DFT results

Within DFT-PBEsol, Bi3Sb (space group Pm) is found to have a lowest q = 0 optical phonon frequency ν_opt (minus sign if imaginary) of 23.34 cm-1. Within DFT-PBEsol, Al5InAs6 (space group P3m1) (under +1.2% shear between [1-100] and [11-20]) is found to have a lowest q = 0 optical phonon frequency ν_opt (minus sign if imaginary) of 34.70 cm-1. Ni3CoFe8 (space group P-3m1) was studied in EAM (force field), where its lowest q = 0 optical phonon frequency ν_opt (minus sign if imaginary) equals 27.97 cm-1. Within DFT-PBE, ceria (cerium dioxide) (+1% uniaxial strain parallel to [110]) is found to have a lowest q = 0 optical phonon frequency ν_opt (minus sign if imaginary) of 249.2 cm-1. Within SevenNet-0 (machine-learned potential), ordered W0.75Mo0.25O3 (space group P4) is found to have a lowest q = 0 optical phonon frequency ν_opt (minus sign if imaginary) of -86.98 cm-1. CSiO4 (space group Imm2) was studied in MACE-MPA-0+D3(BJ) (machine-learned potential), where its lowest q = 0 optical phonon frequency ν_opt (minus sign if imaginary) equals -176.0 cm-1. γ-silicon nitride (space group Fd-3m) (+1% (001) biaxial strain) was studied in DFT-PBE, where its lowest q = 0 optical phonon frequency ν_opt (minus sign if imaginary) equals 291.8 cm-1, its relative permittivity ε_r (electronic contribution, averaged over directions) equals 5.339, its isotropically averaged refractive index n(λ → ∞) equals 2.311 and its birefringence Δn (n_e − n_o) equals -0.016. In experiments on unstrained Si3N4 (amorphous), the electronic permittivity is 3.8 and the refractive index is 1.99 (293 K). cubic perovskite cesium lead trifluoride was studied in DFT-PBE, where its lowest q = 0 optical phonon frequency ν_opt (minus sign if imaginary) equals -49.12 cm-1. Within DFT-PBEsol, KNaGa2Te4 (space group I422) is found to have a lowest q = 0 optical phonon frequency ν_opt (minus sign if imaginary) of 50.31 cm-1. Within DFT-PBE, Bi2Sn3 (space group P-3m1) (fixed Pb3Bi2 cell) is found to have a lowest q = 0 optical phonon frequency ν_opt (minus sign if imaginary) of 30.39 cm-1. Within SevenNet-l3i5 (machine-learned potential), ordered Hf0.8Ti0.2N (space group R-3m) is found to have a lowest q = 0 optical phonon frequency ν_opt (minus sign if imaginary) of 69.20 cm-1. Within PET-MAD-S 1.6 (machine-learned potential), Ti2PbSrO6 (space group P4/mmm) (+1.5% (001) biaxial strain) is found to have a lowest q = 0 optical phonon frequency ν_opt (minus sign if imaginary) of -199.2 cm-1. Within PET-OMAD-S (machine-learned potential), HfTlAlP2 (space group P-4m2) is found to have a lowest q = 0 optical phonon frequency ν_opt (minus sign if imaginary) of 50.45 cm-1. Within PET-OMAD-S (machine-learned potential), a sheet of SnGeSe4 is found to have a lowest q = 0 optical phonon frequency ν_opt (minus sign if imaginary) of 63.01 cm-1. Within DFT-PBE, ordered Ge0.125Si0.875 (space group P-4m2) (-3% (001) biaxial strain, out-of-plane dimension fixed) is found to have a lowest q = 0 optical phonon frequency ν_opt (minus sign if imaginary) of 95.17 cm-1. AgSrSF (space group P4/nmm) (ε = -3.6% along [001], all other strain components zero) was studied in DFT-PBEsol, where its lowest q = 0 optical phonon frequency ν_opt (minus sign if imaginary) equals 49.79 cm-1. CdHgSe2 (space group P-4m2) (-1% biaxial strain in the (001) plane) was studied in SevenNet-l3i5+D3(BJ) (machine-learned potential), where its lowest q = 0 optical phonon frequency ν_opt (minus sign if imaginary) equals 21.89 cm-1. CuPt-ordered GaP0.5As0.5 (space group R3m) (+0.75% (0001) biaxial strain) was studied in DFT-PBE, where its lowest q = 0 optical phonon frequency ν_opt (minus sign if imaginary) equals 69.54 cm-1. magnesium germanium nitride (space group R3m) (+1.6% (0001) biaxial strain) was studied in DFT-PBEsol, where its lowest q = 0 optical phonon frequency ν_opt (minus sign if imaginary) equals 156.2 cm-1. Cd5S2SeTe2 (space group R3m) (-1.5% uniaxial strain along [0001]) was studied in PET-MAD-S 1.6 (machine-learned potential), where its lowest q = 0 optical phonon frequency ν_opt (minus sign if imaginary) equals 18.76 cm-1. lanthanum dihydride (space group Fm-3m) (fixed LuH2 cell) was studied in optB88-vdW, where its lowest q = 0 optical phonon frequency ν_opt (minus sign if imaginary) equals 1221 cm-1. ordered AlSb0.6As0.4 (space group I-4m2) was studied in PET-MAD-S 1.6 (machine-learned potential), where its lowest q = 0 optical phonon frequency ν_opt (minus sign if imaginary) equals 57.05 cm-1. Within PET-MAD-S 1.6 (machine-learned potential), alpha-tungsten(VI) oxide (space group P4/ncc) is found to have a lowest q = 0 optical phonon frequency ν_opt (minus sign if imaginary) of -98.84 cm-1. In4P2AsSb (space group P-4m2) (at 6 GPa) was studied in GFN1-xTB (tight binding), where its lowest q = 0 optical phonon frequency ν_opt (minus sign if imaginary) equals -52.69 cm-1. Within DFT-PBEsol, Pb2ZrTiO6 (space group I4mm) is found to have a lowest q = 0 optical phonon frequency ν_opt (minus sign if imaginary) of -25.32 cm-1, a relative permittivity ε_r (electronic contribution, averaged over directions) of 6.875, an isotropically averaged refractive index n(λ → ∞) of 2.622 and a birefringence Δn (n_e − n_o) of -0.061. In experiments on PbZr0.5Ti0.5O3 (alloy, P4mm), the refractive index is 2.54 (film, ellipsometry at 633 nm). In experiments on PbZr0.5Ti0.5O3 (perovskite, P4mm), the electronic permittivity is 5.64 (film, spectroscopic ellipsometry). SnBaN3 (space group Pm-3m) (at 1.5 GPa) was studied in PET-MAD-S 1.6 (machine-learned potential), where its lowest q = 0 optical phonon frequency ν_opt (minus sign if imaginary) equals 129.5 cm-1. Within DFT-PBEsol, HfTi3O8 (space group I-42m) is found to have a lowest q = 0 optical phonon frequency ν_opt (minus sign if imaginary) of -89.36 cm-1, a relative permittivity ε_r (electronic contribution, averaged over directions) of 7.071, an isotropically averaged refractive index n(λ → ∞) of 2.659 and a birefringence Δn (n_e − n_o) of -0.340. Within DFT (LDA), Al3BiO6 (space group R3) is found to have a lowest q = 0 optical phonon frequency ν_opt (minus sign if imaginary) of 134.2 cm-1. Within MACE-MPA-0 (machine-learned potential), BiRu3Hf3As2 (space group P3) is found to have a lowest q = 0 optical phonon frequency ν_opt (minus sign if imaginary) of 38.72 cm-1. Within vdW-DF-cx, rhombohedral antimony triselenide (space group R-3m) is found to have a lowest q = 0 optical phonon frequency ν_opt (minus sign if imaginary) of 57.28 cm-1. Within PET-OMAD-S (machine-learned potential), ordered SnS0.5Se0.5 (space group R-3m) (-1% (10-10) biaxial strain) is found to have a lowest q = 0 optical phonon frequency ν_opt (minus sign if imaginary) of 16.59 cm-1. silicon dioxide (space group P6_322) (+1.2% (0001) biaxial strain) was studied in SevenNet-0+D3(BJ) (machine-learned potential), where its lowest q = 0 optical phonon frequency ν_opt (minus sign if imaginary) equals -32.37 cm-1.